Formula; Space group; System; Theory; Remark; Result; experimental value
Ge2HfTiO6; I4mm; -; MACE-MPA-0 (machine-learned potential); without LO-TO splitting; highest phonon wavenumber at q = 0 (without LO–TO splitting) 826 1/cm; -
Nb2Se3Te; P-3m1; P-3m1 order with 5% unlike pairs; PBE+D3(BJ); -; configurational energy relative to the ordered P3m1 structure containing 20% unlike pairs 7.883 meV/atom; -
Si-II; -; -; rev-vdW-DF2; -; theoretical bandgap energy 0.00 eV; Si (diamond cubic, Fd-3m): band gap = 1.12 eV (300 K, absorptance spectroscopy with Tauc analysis)
YLuO₃; P3m1; -; PBE; -; "elastic tensor component C33 180.3 GPa; elastic tensor component C44 80.17 GPa; Poisson's ratio from the Hill-averaged bulk and shear moduli 0.373; polycrystalline longitudinal sound velocity 5.054 km/s; speed of sound (shear waves, polycrystal) 2.272 km/s; Debye temperature Θ_D from the average sound velocity 322.6 K"; -
TiN; -; -; PBEsol; without LO-TO splitting; highest phonon wavenumber at q = 0 (without LO–TO splitting) 534 1/cm; -
V₃TiO₈; Pmmm; -; HSE06; -; total magnetic moment per atom 0.25 μB/atom; -
ScGaAl2N4; Cm; -; PBEsol; -; m_h* (harmonic average over directions) 2.243 m_0; -
ε-TaN; P6̄2m; -2% equibiaxial strain in (0001); LDA; -; volume per atom 10.6 Å^3/atom; unstrained TaN (P-62m): volume = 11.34 Å³/atom (diffraction)
SiGe; P3m1; -; PBEsol; -; theoretical direct band gap 0.471 eV; -
Sn₂NBr; -; 2D slab; HSE06@PBE; -; theoretical direct band gap 1.195 eV; -
AlYO₃; P3m1; -; PBEsol; -; "m_h* (harmonic average over directions) 1.285 m_0; polycrystalline shear modulus in the Voigt-Reuss-Hill approximation 37.03 GPa; isotropic Young's modulus in the Voigt–Reuss–Hill (VRH) scheme 98.89 GPa; elastic tensor component C11 265.4 GPa; elastic tensor component C12 131.4 GPa"; -
AlInN₂; P3m1; -; PBEsol; doubtful: it includes the strain energy of another functional's geometry; heat of formation -0.62 eV per atom; -